DFT results

Task: estimate the r2SCAN result for Sc5GeTe4 [No. 87].
Answer: shear elastic modulus 38 GPa and Young's modulus (Y) 95 GPa

Task: estimate the r2SCAN+rVV10 result for C40 TaSi2 [No. 180].
Answer: theoretical density 9.16 g/cm3, energy relative to the most stable decomposition products -122 meV/atom, cohesive energy (E_coh) 6.48 eV/atom and D(E_F) 0.31 per eV per atom
When it is measured, the density is 9.14 g/cm³ (hexagonal, theoretical density).

Task: estimate the r2SCAN result for scandium gallium oxide (ScGaO3) [No. 12].
Answer: E_f -2.97 eV/atom

Task: estimate the r2SCAN result for the (111) facet of lanthanum copper bismuth antimonide (La3Cu3BiSb3) [No. 5] (remark: may be polar).
Answer: γ_surf 0.99 J/m²

Task: estimate the r2SCAN+rVV10 result for AgScTeSe [No. 156].
Answer: atomic volume 23.7 Å³ per atom

Task: estimate the Boltzmann equation in r2SCAN result for neodymium tin oxide (Nd2Sn2O7) [No. 227] (temperature: 300, grain: 20).
Answer: average lattice thermal conductivity at 300 K from the Boltzmann transport equation with r2SCAN 5.77 W m-1 K-1, worst-direction phonon thermal conductivity k_ph at 300 K (Boltzmann transport, r2SCAN) 5.77 W m-1 K-1, highest-to-lowest directional ratio of lattice thermal conductivity κ_l at 300 K obtained by solving the BTE with r2SCAN force constants 1.00, average phonon linewidth-to-frequency ratio at 300 K from the Boltzmann transport equation with r2SCAN 2.65 %, coherence fraction κ_C/(κ_P + κ_C) at 300 K from r2SCAN BTE calculations 7.14 % and average lattice thermal conductivity at 300 K for a grain size of 20 nm (r2SCAN) 2 W m-1 K-1

Task: estimate the r2SCAN+rVV10 result for lithium yttrium zinc arsenide (LiY3ZnAs4) [No. 160].
Answer: shear elastic modulus 54 GPa and Young's modulus (Y) 132 GPa

Task: estimate the B3LYP result for CaGe3Se4 [No. 160].
Answer: optical permittivity ε_opt 10.50, frequency of the lowest-lying optic mode at the zone centre 61 cm^-1 and top of the phonon spectrum at Γ with the LO–TO correction applied 217 cm^-1

Task: estimate the r2SCAN result for TaCoGe [F-43m].
Answer: shear elastic modulus 115 GPa and Young's modulus (Y) 291 GPa

Task: estimate the r2SCAN+rVV10 result for sodium thallium telluride (NaTlTe2) [No. 122].
Answer: theoretical density 5.17 g/cm3, energy relative to the most stable decomposition products 103 meV/atom and cohesive energy (E_coh) 2.59 eV/atom

Q: What does Boltzmann equation in PET-OMat, on a structure that the potential relaxed and DFT didn't give for magnesium iron fluoride (MgFeF4) [No. 11] (temperature: 300)?
A: The directionally averaged lattice contribution to the thermal conductivity at 300 K (MLFF + BTE) is 6.01 W m-1 K-1, the κ_L along the highest-κ_L direction (BTE, MLIP, 300 K) is 10.14 W m-1 K-1, the κ_L along the lowest-κ direction at 300 K (MLIP, BTE) is 3.66 W m-1 K-1, the ratio of largest to smallest principal lattice thermal conductivity at 300 K from the phonon Boltzmann equation with a machine-learnt potential is 2.77, the mean lattice contribution to the thermal conductivity at 300 K with all elements monoisotopic (Boltzmann equation, machine-learnt potential) is 6.02 W m-1 K-1 and the mean ratio of phonon linewidth to phonon frequency at 300 K from the Boltzmann equation with MLIP force constants is 2.66 %.

Q: What does PBEsol with spin-orbit coupling give for lead platinum oxide (PbPtO2) [No. 74]?
A: The PBEsol+SOC band gap is 0.14 eV.

Task: estimate the r2SCAN result for technetium iridium silicide (TcIrSi3) [No. 60] (temperature: 300).
Answer: four-phonon contribution to the total scattering rate of heat-carrying phonons at 300 K (BTE, r2SCAN) 11.0 % and mean free path above which phonons carry half of the heat at 300 K (Boltzmann transport, r²SCAN) 49.8 nm

Q: What does r2SCAN+rVV10 give for strontium magnesium arsenide (SrMg2As2) [No. 164]?
A: The shear elastic modulus is 41 GPa and the Young's modulus (Y) is 97 GPa.

Task: estimate the r2SCAN result for CaAl2C2 [Pnma].
Answer: bulk modulus B 136 GPa

Task: estimate the r2SCAN+U result for chromium titanium vanadium oxide (CrTi2V2O8) [No. 1].
Answer: theoretical density 4.74 g/cm3 and energy relative to the most stable decomposition products 39 meV/atom

Q: What does r2SCAN+U give for potassium copper oxide (K4Cu6O5) [No. 190]?
A: The magnetization M is 0.00 μB/atom.

Q: What does r2SCAN+rVV10 give for Pb2SiS4 [No. 70]?
A: The magnetization M is 0.00 μB/atom.

Task: estimate the r2SCAN+rVV10 result for the (001) surface of B6O7N5H11 [P-1] (remark: perhaps lowered by a distortion).
Answer: γ_surf 0.16 J/m²

Q: What does r2SCAN give for holmium tungsten oxide (Ho6WO12) [No. 148]?
A: The atomic volume is 13.2 Å³ per atom.
Experimentally, it has a volume of 13.48 Å³/atom (diffraction).

Q: What does r2SCAN give for scandium titanium carbide (ScTi4C5) [No. 87]?
A: The theoretical density is 4.65 g/cm3, the energy relative to the most stable decomposition products is 72 meV/atom, the cohesive energy (E_coh) is 6.92 eV/atom and the D(E_F) is 0.24 per eV per atom.

Q: What does r2SCAN give for cesium zinc tin phosphide (CsZn2SnP3) [No. 131]?
A: The E_f is -0.36 eV/atom.

Q: What does HSE06 give for MgCo2O4 [Fd-3m] (temperature: 300)?
A: The κ_L along the highest-κ_L direction (BTE, HSE06, 300 K) is 72.05 W m-1 K-1, the isotopically pure mean κ_L at 300 K (HSE06, BTE) is 73.18 W m-1 K-1, the 4-phonon scattering normalised by total scattering for heat-transporting modes at 300 K (phonon Boltzmann equation, HSE06 hybrid DFT) is 1.8 %, the κ-weighted median phonon MFP (HSE06, BTE, 300 K) is 226.9 nm, the lattice contribution to the a-axis thermal conductivity at 300 K (HSE06 + BTE) is 72.05 W m-1 K-1 and the κ_L along b at 300 K (BTE, HSE06) is 72.05 W m-1 K-1.

Task: estimate the r2SCAN result for Cu10Mn3S8 [Cc] (temperature: 300).
Answer: four-phonon contribution to the total scattering rate of heat-carrying phonons at 300 K (BTE, r2SCAN) 15.6 % and mean free path above which phonons carry half of the heat at 300 K (Boltzmann transport, r²SCAN) 13.6 nm

Q: What does r2SCAN give for BaNi2P2 [I4/mmm]?
A: The shear elastic modulus is 41 GPa and the Young's modulus (Y) is 105 GPa.

Task: estimate the r2SCAN+rVV10 result for Ge3Se2S [No. 62].
Answer: bulk modulus B 29 GPa

Task: estimate the HSE06 result for Ir2SnP2Te [Pc].
Answer: atomic volume 18.5 Å³ per atom

Task: estimate the HSE06 result for nickel platinum selenide (NiPt2Se3) [No. 135].
Answer: E_f -0.44 eV/atom

Q: What does r2SCAN+U give for sodium copper hafnium oxide (NaCu3Hf2O6) [No. 193]?
A: The atomic volume is 13.6 Å³ per atom.

Task: estimate the r2SCAN result for BSb3N [No. 3].
Answer: atomic volume 24.2 Å³ per atom

Task: estimate the r2SCAN with the gap of HSE06, with independent particles result for Bi2Ti2O7 [I-42d].
Answer: extinction coefficient k of the film at 248 nm 1.64 and film RI at 248 nm 3.07

Q: What does r2SCANh give for GeWO4 [No. 198]?
A: The theoretical bandgap is 4.74 eV.